Simulation summary

When CaCoO8S2 [#12] (moments aligned in the same direction) is calculated with GGA-PBEsol, the maximum spin magnetic moment on a single atom is 2.609 μB.
When AgBr3ClFe [#1] is calculated with N12, the maximum spin magnetic moment on a single atom is 3.502 μB.
We ran GGA-PBEsol on thortveitite-type manganese pyrophosphate [#12] and found that its maximum spin magnetic moment on a single atom is 4.510 μB.
When Y6IrO12 [R-3] (+3% uniaxial strain along [0001]) is calculated with r²SCAN, the maximum spin magnetic moment on a single atom is 1.675 μB, the strain energy is 6.838 meV/atom and the σ (uniaxial, tension positive) is 5.384 GPa.
When BaCu3O4 [#65] (+1.5% [001] uniaxial strain) is calculated with GGA-PBEsol (remark: doubtful), the maximum spin magnetic moment on a single atom is 0.177 μB and the strain energy is 0.378 meV/atom.
When La2FeCoO6 [R-3] is calculated with SCAN, the maximum spin magnetic moment on a single atom is 3.969 μB.
When trirutile-type nickel tantalate is calculated with rSCAN, the maximum spin magnetic moment on a single atom is 1.689 μB. Measurements on it find an ordered moment of 1.6 μB (for Ni, 1.5 K, neutron powder diffraction).
When F6MoNaRb [#149] is calculated with GGA-PBEsol (remark: doubtful), the maximum spin magnetic moment on a single atom is 1.236 μB.
When MnN (manganese mononitride) [#139] (+2% (001) biaxial strain) is calculated with HSE12, the maximum spin magnetic moment on a single atom is 3.640 μB. In the lab, unstrained MnN (theta-MnN, tetragonally distorted NaCl type, I4/mmm) shows an ordered moment of 3.3 μB (for Mn, 300 K, neutron powder diffraction).
We ran r2SCAN+rVV10 on Cl2CrF4La [#139] (ε_biax = +2% in the (001) plane, all other strains zero) and found that its maximum spin magnetic moment on a single atom is 2.561 μB, its mL (most magnetic element) is -0.031 μB, its strain energy is 10.84 meV/atom and its mean in-plane stress (negative in compression) is 3.603 GPa.
We ran HSE on F6HoKNaRb [#216] and found that its maximum spin magnetic moment on a single atom is 3.927 μB.
We ran HSE on Ra2LaOsO6 [Fm-3m] (+1% biaxial strain in the (001) plane) and found that its maximum spin magnetic moment on a single atom is 2.229 μB.
We ran MS2 on Mg2MnSe3 [#44] (pressure: 2 GPa) and found that its maximum spin magnetic moment on a single atom is 4.238 μB.
When 2H delafossite cuprous chromite (ε_biax = +1.5% in the (0001) plane, all other strains zero) is calculated with DFT-LDA, the maximum spin magnetic moment on a single atom is 2.648 μB. Experiment gives CuCrO2 (R-3m) an ordered moment of 2.8 μB (for Cr, give or take 0.2, the largest moment of an elliptical helix, at 5 K, by neutron diffraction, on a single crystal).
We ran HSEsol on In2Pu [#65] (+0.75% (100) biaxial strain) (remark: not the ground state; doubtful: the result may have an error that comes from the set-up or the analysis) and found that its maximum spin magnetic moment on a single atom is 5.008 μB.
When CrF6Ga [#148] is calculated with PBEsol+U, the maximum spin magnetic moment on a single atom is 2.943 μB.
When AgF6Rb2Ru [#225] is calculated with r2SCAN+SOC, the maximum spin magnetic moment on a single atom is 0.820 μB and the largest orbital moment magnitude on any atom is 0.418 μB.
We ran optB88-vdW on Ni2O6SnZr [#146] (FM state) and found that its maximum spin magnetic moment on a single atom is 1.560 μB.
When CrHfNaO4 [#26] is calculated with r²SCAN, the maximum spin magnetic moment on a single atom is 2.910 μB.
We ran SCAN on V3GeO8 [Immm] and found that its maximum spin magnetic moment on a single atom is 1.057 μB.
When NdPd2Sn2 [#139] (-3% [100] uniaxial strain) is calculated with HSEsol, the maximum spin magnetic moment on a single atom is 3.100 μB.
We ran BEEF-vdW on CoCrO6Y2 [#148] and found that its maximum spin magnetic moment on a single atom is 2.646 μB.
We ran LMBJ on Ba2NiO6U [#225] and found that its maximum spin magnetic moment on a single atom is 1.753 μB.
When CrCsO6Te [#149] (pressure: 5 GPa) is calculated with PBEsol0, the maximum spin magnetic moment on a single atom is 1.147 μB.
We ran DFT-LDA on ClPrS [#129] and found that its maximum spin magnetic moment on a single atom is 2.018 μB.
We ran MS-B86bl on BaNdO5V2 [#123] and found that its maximum spin magnetic moment on a single atom is 2.857 μB.
We ran r2SCAN+SOC on HfCrRuAl [F-43m] (+1.6% biaxial strain in the (111) plane) and found that its maximum spin magnetic moment on a single atom is 3.276 μB and its largest orbital moment magnitude on any atom is 0.032 μB.
We ran r²SCAN on BiCrO5Sb [#2] and found that its maximum spin magnetic moment on a single atom is 2.850 μB.
We ran HLE16 on Na2CaMnP2O8 [P-3m1] and found that its maximum spin magnetic moment on a single atom is 4.690 μB.
We ran GGA-PBEsol on MnMoIr6 [P-6m2] (spins parallel) and found that its maximum spin magnetic moment on a single atom is 2.532 μB, its density of states N(E) averaged over approximately EF ± 0.4 eV is 0.796 states/eV per atom and its near-EF spin polarization is 36.82 %.
When O (oxygen) [#136] (pressure: 6 GPa) is calculated with r2SCAN+D4, the maximum spin magnetic moment on a single atom is 0.829 μB and the 50th-percentile optical transition energy is 15.38 eV.
When BaF6Os [#166] is calculated with r2SCAN+D3(BJ)-ATM, the maximum spin magnetic moment on a single atom is 1.209 μB.